Simulation summary

In the lab, SnSe2 (P-3m1) shows a volume of 25.73 Å³/atom (diffraction). According to optB88-vdW, stannic selenide (Pa-3, cubic) has an atomic volume of 31.0 Å³ per atom. According to PET-MAD-S 1.6 (machine-learned potential), Al3As2Sb (P2/m) has an atomic volume of 20.1 Å³ per atom. When unstrained SiC (R3m) is measured, the volume is 10.36 Å³/atom (diffraction). At the DFT (PBE) level, B1 carborundum (+2% biaxial strain parallel to (001)) shows an atomic volume of 8.5 Å³ per atom. At the SevenNet-l3i5 (machine-learned potential) level, ZrTiSiGe (Pm, monoclinic) (+0.8% strain applied along the [010] axis) shows an atomic volume of 17.2 Å³ per atom. At the DFT-LDA level, In3Ga2AlP6 (Cm, monoclinic) shows an atomic volume of 22.2 Å³ per atom. According to DFT (PBEsol), Zn4S3Se (Cmmm, orthorhombic) has an atomic volume of 16.5 Å³ per atom. According to rev-vdW-DF2, BiSbTe3 (P3m1, trigonal) (+1.5% strain applied along the [11-20] axis) has an atomic volume of 33.8 Å³ per atom. According to DFT (PBE), TaNbN2 (P-6m2, hexagonal) (-1.5% biaxial strain parallel to (0001)) has an atomic volume of 10.5 Å³ per atom. At the DFT-LDA level, Ge2CO2 (I-4m2, tetragonal) (-0.5% biaxial strain parallel to (001)) shows an atomic volume of 11.4 Å³ per atom. At the PET-OMAD-S (machine-learned potential) level, Ga3Li (Pm-3m, cubic) (-2.4% biaxial strain parallel to (111)) shows an atomic volume of 15.6 Å³ per atom. At the DFT (PBEsol) level, NbRu2Ag (Fm-3m) shows an atomic volume of 15.1 Å³ per atom. According to PBE+D3(BJ), zirconium(IV) selenide (P-3m1, trigonal) has an atomic volume of 24.3 Å³ per atom. At the DFT (PBE) level, TiNb2MoN4 (P3m1, trigonal) (+1% biaxial strain parallel to (11-20)) shows an atomic volume of 10.6 Å³ per atom. According to MACE-MPA-0 (machine-learned potential), Zn3S2Se (P3m1, trigonal) (at 4 GPa) has an atomic volume of 20.2 Å³ per atom. As measured, unstrained BaTiO3 (Amm2) has a volume of 12.87 Å³/atom (diffraction). At the DFT-LDA level, BaTiO3 (Amm2) (+1.2% biaxial strain in the (001) plane) shows an atomic volume of 12.5 Å³ per atom. When Nb2O5 (C2/c) is measured, the volume is 11.91 Å³/atom (diffraction). At the MACE-MPA-0 (machine-learned potential) level, niobia (Pmm2, orthorhombic) shows an atomic volume of 13.1 Å³ per atom.